Calculated properties

Q: What does PBE give for a Zn atom occupying a Si lattice site (Zn_Si) (next to 2 Si, 2 Ti and 3 Zr) in monoclinic Zr2TiPtSi4 (Pm, no. 6) (12.5% Zn)?
A: The cell parameter a is 5.193 angstrom, the unit cell dimension b is 3.792 angstrom, the c is 6.717 angstrom, the avg. dopant–NN distance (7 neighbors) is 2.695 angstrom and the lattice volume change on a per-atom basis is -2.089 %.

Q: What does PBE give for CuAl2-type Ta2Ni(1 0 1) surface (I4/mcm, no. 140) (3.8 Å film)?
A: The electronic DOS in a window of about ±0.2 eV centered on the Fermi energy is 1.264 states/eV per atom.

Task: estimate the PBE result for rhombohedral lithium niobate (R3c, no. 161) (remark: doubtful: it includes the strain energy of another functional's geometry).
Answer: formation energy -2.5 eV atom⁻¹
In experiments on it, the formation enthalpy is -1342 kJ/mol (rhombohedral, powder, 298 K, oxide melt solution calorimetry with thermochemical cycle).

Task: estimate the PBE result for 2H-silicon(0001) surface (12.6 Å film, hydrogen-capped).
Answer: electron affinity χ 3.8 eV

Q: What does LDA give for the (11-20) surface of GaAlP2 (P3m1) (5.8 Å film)?
A: The ionization potential (IP) is 5.9 eV.

Q: What does LDA give for rhombohedral ZnAl3C3 (R3m, no. 160)?
A: The electronic DOS in a window of about ±0.2 eV centered on the Fermi energy is 0.455 states/eV per atom.

Q: What does LDA give for a neutral Sn-on-Si antisite defect (Sn_Si) (site 4 of 4) in trigonal ordered Sn0.2Si0.8C (P3m1, no. 156) (30-atom cell)?
A: The calculated max. energy gap near EF is 0.630 eV and the calculated energy gap between occupied and unoccupied states is 0.630 eV.

Task: estimate the PW91 result for a two-dimensional crystal of Ca2CuO2Br2 (remark: doubtful).
Answer: electronic DOS in a window of about ±0.4 eV centered on the Fermi energy 0.115 states/eV per atom

Task: estimate the r2SCAN result for MoP (P63/mmc).
Answer: volume per atom 14 A^3/atom
Experiment gives MoP (P-6m2) a volume of 14.35 Å³/atom (diffraction).

Task: estimate the LDA result for cubic ordered PbTe0.25Se0.75 (Pm-3m, no. 221).
Answer: volume per atom 28 A^3/atom

Q: What does PBEsol give for orthorhombic In2Al3PAs4(0 1 0) surface (Imm2, no. 44) (8.2 Å film)?
A: The mean nearest-neighbour distance is 2.461 angstrom, the extent of the slab's atomic coordinates along the surface normal is 6.748 angstrom and the shortest interatomic distance is 2.382 angstrom.

Q: What does PBEsol give for a sheet of In4Br3Cl?
A: The electron affinity χ is 2.7 eV.

Q: What does HSE06@PBE give for a two-dimensional crystal of rhombohedral LuTlPI (R3m, no. 160) (3 layers)?
A: The calculated smallest direct gap is 1.936 eV.

Q: What does PBE give for the (100) surface of MgSiO3 (C2/m) (18.9 Å film)?
A: The electron affinity χ is 3.3 eV.

Task: estimate the r2SCAN+D3(BJ)-ATM result for Mg2CdZn3O6 (P31m).
Answer: CBM effective mass 0.25 m0

Task: estimate the PBE result for cubic ordered Sc0.75Al0.25N (Pm-3m, no. 221).
Answer: compression modulus 202 GPa

Task: estimate the PBE result for the (10-10) surface of w-BN (P63mc) (6.6 Å film).
Answer: ionization potential (IP) 5.7 eV

Task: estimate the PET-OMat-S (machine-learned potential) result for orthorhombic TiVO4(0 1 0) surface (Cmmm, no. 65) (6.6 Å film).
Answer: specific surface energy 0.4 J/m2

Q: What does revTPSS give for In substituting for Pb in SiPb (P63mc) (1 in 18)?
A: The electronic DOS in a window of about ±0.4 eV centered on the Fermi energy is 0.143 states/eV per atom.

Q: What does r2SCAN give for Hf6ZrTiO16 (Amm2) (remark: doubtful)?
A: The harmonic mean of the directional hole effective masses is 1.668 m0.

Q: What does MACE-MPA-0+D3(BJ) (machine-learned potential) give for a H atom occupying an O lattice site (H_O) in magnesite (magnesium carbonate) (R-3c, no. 167) (1 in 18)?
A: The ΔE_sub is 4.6 eV.

Q: What does PBE+D3(BJ) give for monoclinic ordered Ga0.5In1.5O3 (Cm, no. 8)?
A: The CBM effective mass is 0.17 m0.

Task: estimate the r2SCAN result for a neutral N interstitial in InGaAl2N4 (P-42m) (64-atom cell).
Answer: total magnetization of the cell 1 Bohr magnetons and maximum atom-resolved spin moment 0.241 Bohr magnetons

Q: What does LDA give for zinc-blende indium antimonide(1 1 0) surface (F-43m, no. 216) (11.4 Å film)?
A: The electron affinity χ is 4.2 eV.
As measured, the (110) surface of InSb (F-43m) has an electron affinity of 4.59 eV (single crystal, (110) face, photoelectric threshold minus gap).

Task: estimate the PBE result for the (010) surface of Ag2CuSn (P21/m) (4.5 Å film).
Answer: electronic DOS in a window of about ±0.2 eV centered on the Fermi energy 0.432 states/eV per atom

Q: What does PBEsol give for tetragonal In2AlAs3(1 0 0) surface (I-4m2, no. 119) (8.4 Å film)?
A: The mean nearest-neighbour distance is 2.538 angstrom, the extent of the slab's atomic coordinates along the surface normal is 6.916 angstrom and the shortest interatomic distance is 2.435 angstrom.

Q: What does PBE+D3(BJ) give for orthorhombic CdZn3S2Te2 (Cmm2, no. 35)?
A: The volume per atom is 25 A^3/atom.

Task: estimate the PBE+U result for monoclinic LiCoF4(0 1 0) surface (P21/c, no. 14) (9.6 Å film) (remark: not the ground state).
Answer: maximum atom-resolved spin moment 3.259 Bohr magnetons

Q: What does LDA give for a neutral Nb-site vacancy (V_Nb) in hexagonal NbWTe4 (P-6m2, no. 187) (24-atom cell, from the pure elements) (remark: doubtful: it includes the strain energy of another functional's geometry)?
A: The E_form is 2.6 eV.

Task: estimate the LDA result for tetragonal LaPd2Sb2(1 0 0) surface (P4/nmm, no. 129) (7.0 Å film) (remark: doubtful: it includes the strain energy of another functional's geometry).
Answer: specific surface energy 1.0 J/m2

Task: estimate the PBE0@PBE result for a Sn atom occupying a Ge lattice site (Sn_Ge) (site 4 of 8) in monoclinic Ge4Si3 (Cm, no. 8) (1 in 24).
Answer: calculated max. energy gap near EF 1.564 eV and calculated energy gap between occupied and unoccupied states 1.564 eV

Q: What does PBE give for rhombohedral ScIn3O6 (R3, no. 146)?
A: The D_calc is 6.242 g/cm^3, the mean nearest-neighbour distance is 2.124 angstrom, the cell parameter a is 5.517 angstrom, the c is 14.70 angstrom, the mean interatomic distance between indium and its 6 nearest neighbouring atoms is 2.222 angstrom and the mean interatomic distance between scandium and its 6 nearest neighbouring atoms is 2.149 angstrom.